formula & symmetry & functional & result & expt. \\
\hline
Cs2EuSb2Sr & P-4m2, #115 & r²SCAN+rVV10 & electron mass (in the ab plane) 0.42 m_e; electron mass (along c) 0.48 m_e & - \\
CaLaMnO6Ru & Pc, #7 & r²SCAN+U & electrons per atom (filled shells, La 5d) 1.2; band centre from the valence band top (filled shells, La 5d) -4.40 eV; electrons per atom (filled shells, La 4f) 0.2; band centre from the valence band top (filled shells, La 4f) -3.30 eV; electrons per atom (filled shells, Mn 3d) 5.1; band centre from the valence band top (filled shells, Mn 3d) -3.20 eV & - \\
Mn3S12Sb4Sm2 & P-1, #2 & r²SCAN shifted to the HSE06 gap & refractive index at 589 nm (at 16° from c) 3.35; refractive index at 589 nm (at 49° from a) 3.53; refractive index at 589 nm (at 41° from b) 3.75 & - \\
La5SSe5 & C2/m, #12 & r²SCAN+rVV10 & interband ε2 (0.5 eV) 9.0; interband ε2 (0.75 eV) 11; interband ε2 (1 eV) 8.8; interband ε2 (1.25 eV) 3.2; interband ε2 (1.5 eV) 1.6; interband ε2 (2 eV) 1.3 & - \\
La5CTe4 & I4 & r²SCAN+rVV10 & plasma frequency 3.10 eV; rms Fermi velocity 4.25 ×10⁵ m/s; resistivity times mean free path 22.8 ×10⁻¹⁶ Ω m²; lowest plasma frequency 2.88 eV; highest plasma frequency 3.49 eV; resistivity times mean free path along best axis 19.4 ×10⁻¹⁶ Ω m² & - \\
In3LaY12 & P4/mmm, #123 & r2SCAN meta-GGA & formation energy -0.2 eV per atom & - \\
AgCr2O6 & P-1, #2 & r²SCAN+U & field gradient Vzz (Ag) -3.53 ×10²¹ V/m²; field gradient's asymmetry (Ag) 0.78 & - \\
ordered RhGe0.75Si0.25 & Pm, #6 & r2SCAN meta-GGA & interband ε2 (3 eV) 16; interband ε2 (5 eV) 12 & - \\
CrIr & Cmmm, #65 & r2SCAN meta-GGA & resistivity times mean free path along worst axis 24.8 ×10⁻¹⁶ Ω m² & - \\
hexagonal Mn3Ge & P63/mmc & r2SCAN meta-GGA & absorption of a small sphere in water (400 to 700 nm) 14 μm²/μm³; absorption of a small sphere in water (700 to 1350 nm) 5.2 μm²/μm³ & - \\
CoGeSn & F-43m, #216 & r2SCAN meta-GGA & nearest neighbours (Co–Ge) 2.55 Å; nearest neighbours (Co–Sn) 2.55 Å & - \\
InGaSiF6 & P3m1 & r²SCAN shifted to the HSE06 gap & refractive index at long wavelengths 1.70; electronic permittivity 2.90; refractive index at 589 nm 1.74; birefringence at long wavelengths 0.015; birefringence at 589 nm 0.016; Abbe number 24 & - \\
Ca3Cl2Fe2O5 & I4/mmm, #139 & HSE06 hybrid DFT & theoretical least direct gap 3.72 eV & optical gap 2.08 eV (from a direct-gap Tauc fit, at an unstated temperature, by optical absorption) \\
CsAlP2TeS6 & C2 & HSE06 hybrid DFT & theoretical least direct gap 3.08 eV; theoretical band gap with spin-orbit coupling 2.80 eV; theoretical least direct gap with spin-orbit coupling 3.00 eV & - \\
CoNi3Sc2Si4 & P-4m2, #115 & r2SCAN meta-GGA & electrons per atom (filled shells, Sc 3d) 1.9; band centre from the Fermi level (filled shells, Sc 3d) -2.33 eV; electrons per atom (filled shells, Co 3d) 8.0; band centre from the Fermi level (filled shells, Co 3d) -2.11 eV; electrons per atom (filled shells, Ni 3d) 8.9; band centre from the Fermi level (filled shells, Ni 3d) -2.73 eV & - \\
ordered Mg2RhGe0.5Si0.5 & P-6m2, #187 & r2SCAN meta-GGA & mean Bader basin volume (Mg) 6.5 Å³; mean Bader basin volume (Rh) 33.1 Å³; mean Bader basin volume (Ge) 22.4 Å³; mean Bader basin volume (Si) 21.4 Å³ & - \\
CaF5Pd & Immm, #71 & HSE06 hybrid DFT & sizes of the largest moments within atomic spheres (Pd) 0.55 μB & - \\
BaLaMn2O5 & P4/mmm, #123 & r²SCAN+U & interband ε2 (3 eV) 1.0; interband ε2 (5 eV) 1.2 & - \\
CoCrMgS4 & Imma, #74 & r2SCAN meta-GGA & nearest neighbours (Co–S) 2.30 Å; nearest neighbours (Cr–S) 2.40 Å; nearest neighbours (Mg–S) 2.40 Å & - \\
C8H7BrO4 & P21/c, #14 & r²SCAN+rVV10 & field gradient Vzz (Br) 79.9 ×10²¹ V/m²; field gradient's asymmetry (Br) 0.16; quadrupole coupling size (Br) 596 MHz; highest NQR line (Br) 299 MHz & - \\
FePt2Zr & I4/mmm, #139 & r2SCAN meta-GGA & sizes of spin moments (with spin-orbit coupling, Zr) 0.21 μB; sizes of spin moments (with spin-orbit coupling, Fe) 2.99 μB; net spin moment (with spin-orbit coupling) 2.76 μB per formula unit & - \\
B4CaH20N2 & Aea2, #41 & r²SCAN+rVV10 & mean Bader basin volume (Ca) 12.8 Å³; mean Bader basin volume (B) 3.3 Å³; mean Bader basin volume (N) 14.3 Å³; mean Bader basin volume (H) 7.8 Å³ & - \\
BaBr4F4Pb3 & P4mm, #99 & r²SCAN shifted to the HSE06 gap & refractive index at long wavelengths 2.08; electronic permittivity 4.32; refractive index at 589 nm 2.15; birefringence at long wavelengths 0.104; birefringence at 589 nm 0.120; Abbe number 22 & - \\
NaPaF5 & C2/c & r2SCAN meta-GGA & sizes of spin moments (with spin-orbit coupling, Pa) 0.71 μB & - \\